Simulation summary

InGaAlAs<sub>3</sub> [P3m1] | PBEsol (remark: without LO-TO splitting) | highest phonon wavenumber at q = 0 (without LO–TO splitting) 359 cm^-1
Ag<sub>3</sub>In [P-6m2], Au atom occupying an Ag lattice site (next to 9 Ag and 3 In), 16.7% Au substitution | PBE | length of lattice vector a 3.085 Å | c-axis length 9.443 Å | doped-site bond distance d<sub>avg</sub>, averaged over the 12 nearest neighbours 3.013 Å | per-atom volume change ΔV/V<sub>0</sub> -0.109 %
Sb<sub>2</sub>Te<sub>3</sub> [R-3m], nanosheet, 3L | HSE06 | VBM depth below vacuum 4.72 eV
InAlP<sub>2</sub> [P-4m2], (100) slab, 10.0 Å thick | r2SCAN | electron affinity 4.30 eV
Pt3TeSSe4 [Cm], neutral antisite Te on the Pt sublattice (next to 2 S and 4 Se), 27-atom cell, from the pure elements | r2SCAN (remark: doubtful: it includes the strain energy of another functional's geometry) | formation energy 2.02 eV
NbSiC<sub>2</sub> [R3m], (11-20) slab, 4.8 Å thick | PET-OMAD-S (machine-learned potential) | surface energy σ 2.00 J/m^2
α-GeS, nanosheet, 4L | LDA+SOC | calculated E<sub>g</sub> 1.23 eV [observed: GeS (Pnma): band gap 1.6 eV (nanostructure, 60 layers, absorption edge)]
Ca<sub>2</sub>CuO<sub>3</sub> [Immm], (001) slab, 18.1 Å thick | r2SCAN+D3(BJ) | calculated E<sub>g</sub> 0.00 eV [observed: bulk Ca2CuO3 (Immm): band gap 1.7 eV (electron spectroscopy)]
InGa3Al2As6 [Pm] | r2SCAN | mean atomic volume 23.7 A^3/atom
TiSn<sub>2</sub>NbS<sub>8</sub> [P3m1] | PBE+D3(BJ) | E<sub>form</sub> -0.88 eV atom⁻¹
NaTh<sub>3</sub> [Pm-3m] | r2SCAN | N(E) within ~0.2 eV of E<sub>F</sub> 1.423 states/eV per atom
Fe<sub>2</sub>Ni [Cmme] | PET-OMat-S (machine-learned potential) | mean atomic volume 11.3 A^3/atom